Crystal  Space group  System  Functional  Remark  Result  lab value
Ge$_3$C  P3m1  +1.6% equibiaxial strain in (0001), other strain components zero  PBE  doubtful  avg. Fermi velocity v$_F$ 4.141 10⁵ m/s  -
HfTiN2  P-6m2  -  PBEsol  doubtful  avg. Fermi velocity v$_F$ 4.265 10⁵ m/s  -
ZrHfN$_2$  P$\bar{6}$m2  -2% equibiaxial strain in (0001)  PBEsol  doubtful  avg. Fermi velocity v$_F$ 4.950 10⁵ m/s  -
Yb  P63/mmc  -  PBEsol+SOC  -  avg. Fermi velocity v$_F$ 0.717 10⁵ m/s  -
α-MnTe  -  -  PBEsol  -  avg. Fermi velocity v$_F$ 2.865 10⁵ m/s; largest atomic spin magnetic moment 4.074 μ_B  ordered moment 4.8 μB (hexagonal NiAs type, for Mn, neutron diffraction)
PdInSi  I4mm  -  PW91  doubtful  avg. Fermi velocity v$_F$ 9.096 10⁵ m/s  -
InAg  P3m1  -  SCAN  -  avg. Fermi velocity v$_F$ 9.868 10⁵ m/s  -
GaNb$_3$  Pm$\bar{3}$m  -  PBE  doubtful  avg. Fermi velocity v$_F$ 3.202 10⁵ m/s  -
PtAl3  P4/mmm  -  PBE  doubtful  avg. Fermi velocity v$_F$ 7.810 10⁵ m/s  -
Se  Pm-3m  -  PBE+D4  doubtful  avg. Fermi velocity v$_F$ 16.35 10⁵ m/s  -
SnSb  P4/mmm  -  PBE+D3(BJ)  doubtful  avg. Fermi velocity v$_F$ 11.66 10⁵ m/s  -
L10 NiCu  P4/mmm  -  PBE  -  avg. Fermi velocity v$_F$ 2.849 10⁵ m/s  -
cubic NbN  -  -  PBE  -  avg. Fermi velocity v$_F$ 8.640 10⁵ m/s  -
Tl$_3$Na  Pm$\bar{3}$m  -  PBEsol  doubtful  avg. Fermi velocity v$_F$ 10.42 10⁵ m/s  -
NiNbMo2  Fm-3m  on the lattice of TiNbMo2  r2SCAN  doubtful  avg. Fermi velocity v$_F$ 2.151 10⁵ m/s  -
hcp Re  P63/mmc  -  PBEsol  doubtful  avg. Fermi velocity v$_F$ 5.165 10⁵ m/s  -
AlAgTa$_2$  Pmmm  -  PBEsol  doubtful  avg. Fermi velocity v$_F$ 3.727 10⁵ m/s  -
InGaNSb  P3m1  +1% biaxial strain in the (0001) plane, other dimensions held  PBEsol  doubtful  avg. Fermi velocity v$_F$ 4.276 10⁵ m/s  -
PtCoOSe  R3m  -  optB86b-vdW  -  avg. Fermi velocity v$_F$ 2.847 10⁵ m/s  -
rock-salt TiC  -  +1% equibiaxial strain in (111)  PBE  doubtful  avg. Fermi velocity v$_F$ 5.403 10⁵ m/s  -
β1-Ni$_3$Si  -  -  LDA  -  avg. Fermi velocity v$_F$ 1.666 10⁵ m/s  -
AlCuPt$_2$  P4/mmm  +3.6% [001] uniaxial strain, lateral dimensions fixed  PBEsol  doubtful  avg. Fermi velocity v$_F$ 5.396 10⁵ m/s  -
NiPdCoMn  Pmmm  -  PBE  -  avg. Fermi velocity v$_F$ 2.765 10⁵ m/s; degree of spin polarisation around E$_F$ -37.54 %; largest atomic spin magnetic moment 3.405 μ_B  -
GaIn  R$\bar{3}$m  -  PBEsol  -  avg. Fermi velocity v$_F$ 13.98 10⁵ m/s; energy relative to the CsCl-type phase 6.06 meV/atom  -